CuPt-ordered In0.5Ga0.5Sb (R3m), (11-20)-oriented surface, thickness t = 4.5 Å by DFT (r2SCAN) => E_vac − E_VBM 5.05 eV
zinc blende MgSe (F-43m), (110)-oriented surface, thickness t = 10.5 Å by rSCAN => E_vac − E_VBM 6.43 eV
ordered In0.5Ga0.5Se (P3m1), isolated sheet, 2L by HSE06+D3(BJ) => E_vac − E_VBM 6.07 eV
Cd2ZnSTe2 (Imm2), (010)-oriented surface, thickness t = 4.3 Å by DFT (LDA) => E_vac − E_VBM 5.14 eV
cubic CaF2, (111)-oriented surface, thickness t = 15.6 Å by DFT-PBEsol => E_vac − E_VBM 8.10 eV; vs experiment: CaF2 (Fm-3m): ionisation energy 11.96 eV (printed as work function, counted from valence band top)
ZrO2 (P42/nmc), (100) surface, 3.6 Å film by DFT-PBE => E_vac − E_VBM 6.31 eV
HfO2 (P42/nmc), (100) surface, 3.5 Å film by DFT (LDA) => E_vac − E_VBM 6.34 eV
BiSbI6 (R3), sheet, 1 layer by r2SCAN+D3(BJ) => E_vac − E_VBM 6.42 eV
RbAuO (I4/mmm), (110)-oriented surface, thickness t = 7.0 Å by HSE06@PBE => E_vac − E_VBM 4.36 eV
SnF4 (I4/mmm), isolated sheet, 3L by rev-vdW-DF2 => E_vac − E_VBM 10.89 eV
alpha-GeSe (Pnma), sheet, 2 layers by HSE06@PBE => E_vac − E_VBM 5.02 eV; vs experiment: GeSe (orthorhombic (GeS-type, Pnma)): ionisation energy 5.47 eV (photoemission)
Pb2SnS3 (P21/m), (010)-oriented surface, thickness t = 6.3 Å by TPSS => E_vac − E_VBM 4.35 eV